[GGA-PBEsol] Al3PAs2 in P3m1, no. 156, uniaxial strain ∥ [1-100]: +2%: lowest q = 0 optical phonon frequency ν_opt (minus sign if imaginary) = 64.41 cm^-1, Tr(κ_L)/3 at 300 K = 45.37 W/mK, in-plane (⊥ c) lattice thermal conductivity at 300 K = 50.56 W/mK, c-axis lattice thermal conductivity at 300 K = 34.98 W/mK, isotropic average of the lattice thermal conductivity tensor at 300 K in the absence of isotopic disorder = 45.37 W/mK
[MACE-MPA-0 (machine-learned potential)] NiZnGe in P4/nmm, no. 129 (remark: without LO-TO splitting): highest-frequency Γ mode without LO–TO splitting = 207 cm^-1
[PBEsol+U] Hf4Ni4AlGaSb2 in I-4 (remark: doubtful: it includes the strain energy of another functional's geometry): mixing energy relative to Hf2Ni2AlSb and Hf2Ni2GaSb in the I-42d structure = 0.404 meV/atom
[r²SCAN] TaNO in C2/m, -3% uniaxial strain along [001]: volume = 13.3 A^3/atom; vs expt.: unstrained TaNO (C2/m): volume 13.51 Å³/atom (diffraction)
[r²SCAN] powellite (CaMoO4), uniaxial strain ∥ [001]: +1%: mean transverse strain ε_trans = -0.227 %
[PET-OMAD-S (machine-learned potential)] Al4NP2Bi in Pmm2, no. 25, lattice parameters set to Ga4NP2Bi values (remark: without LO-TO splitting): highest-frequency Γ mode without LO–TO splitting = 470 cm^-1
[PET-MAD-S 1.6 (machine-learned potential)] PdPt3Ge4 in Pm, no. 6: volume = 16.4 A^3/atom
[PET-MAD-S 1.6+D3(BJ) (machine-learned potential)] VRhSn in F-43m, no. 216: lowest q = 0 optical phonon frequency ν_opt (minus sign if imaginary) = 201.6 cm^-1, Tr(κ_L)/3 at 300 K = 9.881 W/mK, isotropic average of the lattice thermal conductivity tensor at 300 K in the absence of isotopic disorder = 10.16 W/mK
[r²SCAN] ZnGa4P4S in R3m, no. 160, under biaxial strain of +1% in the (11-20) plane: energy relative to the unstrained structure = 2.323 meV/atom, average in-plane stress (σ_xx + σ_yy)/2 (tensile > 0) = 1.823 GPa
[r²SCAN] Pb4Cd2Se5Te in P-3m1, no. 164, under biaxial strain of +0.75% in the (0001) plane: lowest q = 0 optical phonon frequency ν_opt (minus sign if imaginary) = 25.16 cm^-1
[r²SCAN+rVV10] CoPdNi4 in P2/m, no. 10 (remark: doubtful: the cells may be in different spin or electronic states, so their differences needn't come from the stated change): volume = 11.3 A^3/atom
[HSE] Na2AgTlBr3Cl3 in P1, no. 1 (remark: doubtful: the cell may not be fully relaxed): theoretical energy gap = 1.52 eV
[SCAN] CoCuIn3 in P3m1, no. 156, under biaxial strain of +3% in the (11-20) plane: theoretical energy gap = 0.00 eV
[DD-r²SCANH+SOC] Cd4HgS4Te in Imm2, no. 44, +2% biaxial strain parallel to (001), zero out-of-plane strain: theoretical E_g (direct) = 1.145 eV
[SOGGA] Sn2Sc2Se5 in P-3m1, no. 164 (remark: doubtful: it includes the strain energy of another functional's geometry): E_form = -1.05 eV per atom
[r²SCAN] Hg2Cd3S4Se in R3m, +2% biaxial strain in the (0001) plane: out-of-plane strain ε_⊥ for the (0001) orientation = -1.899 %
[r²SCAN] LaBiAl2O6 in R3, no. 146, +3% biaxial strain parallel to (0001), zero out-of-plane strain: energy relative to the unstrained structure = 27.29 meV/atom, average in-plane stress (σ_xx + σ_yy)/2 (tensile > 0) = 12.39 GPa
[OFR2] Lu2AsBi in R-3m, no. 166, under biaxial strain of +1.2% in the (0001) plane: volume = 25.7 A^3/atom
[r²SCAN-L] AgCuGa in P-6m2, no. 187: volume = 15.2 A^3/atom
[HSE] Zr5Mo in Cmmm (remark: without LO-TO splitting): highest-frequency Γ mode without LO–TO splitting = 204 cm^-1
[r²SCAN] CsKAg2Te2 in P-3m1, no. 164, lattice parameters set to CsKNa2Te2 values: theoretical energy gap = 1.07 eV
[GGA-PBEsol] orthorhombic PtSi: a = 5.585 Å, b = 3.607 Å, unit-cell parameter c = 5.913 Å, density ρ = 12.44 g/cm3, mean NN distance = 2.421 Å, shortest center-to-vertex distance in the Pt coordination polyhedron = 2.421 Å; vs expt.: a = 5.595, b = 3.603, c = 5.932 Å (diffraction, on the paper's own axes), density 12.394 g/cm³ (MnP type, X-ray density)
[r²SCAN] BaAuGa2Al in I-4m2, no. 119: near-Fermi-level density of states (DOS, window half-width ≈ 0.2 eV) = 0.401 states/eV per atom
[r²SCAN] LaCuPdIn in R3m, no. 160, lattice parameters set to LaPtPdIn values: resistivity–mean free path product in the basal plane = 9.928 10⁻¹⁶ Ω m², out-of-plane (c-axis) ρλ product = 21.98 10⁻¹⁶ Ω m²